Simulation summary

When TiMo3S6Se2 [Cm] is calculated with PET-MAD-S 1.6+D3(BJ) (machine-learned potential), the cell volume per atom is 18.7 Å^3/atom.

When WMo2Re2S10 [Cm] is calculated with PBE+D3(BJ), the cell volume per atom is 17.3 Å^3/atom.

When TaNb3Mo2 [P-3m1] is calculated with PBEsol, the cell volume per atom is 16.6 Å^3/atom.

When BiSbI6 [P312] is calculated with MACE-MPA-0+D3(BJ) (machine-learned potential), the cell volume per atom is 41.6 Å^3/atom.

When CdZnO2 [P3m1] is calculated with PBEsol, the cell volume per atom is 13.8 Å^3/atom.

When AlBP2 [C2/m] is calculated with PBE, the cell volume per atom is 15.9 Å^3/atom.

When Sr2ZrTiO6 [Fm-3m] is calculated with PBEsol, the cell volume per atom is 12.9 Å^3/atom.

When HfTiSi4 [C2/m] is calculated with PET-MAD-S 1.6 (machine-learned potential), the cell volume per atom is 15.2 Å^3/atom.

We ran r2SCAN on ZrTiPt2Si2 [Pmn2_1] and found that its cell volume per atom is 15.6 Å^3/atom.

When KYS2 [R-3m] is calculated with MACE-MPA-0 (machine-learned potential), the cell volume per atom is 26.3 Å^3/atom. When it is measured, the volume is 25.54 Å³/atom (293 K, diffraction).

We ran PET-MAD-S 1.6 (machine-learned potential) on LaSbTe [P4/nmm] and found that its cell volume per atom is 31.6 Å^3/atom.

When TiRuGe [P4/nmm] is calculated with PET-MAD-S 1.6 (machine-learned potential), the cell volume per atom is 16.1 Å^3/atom.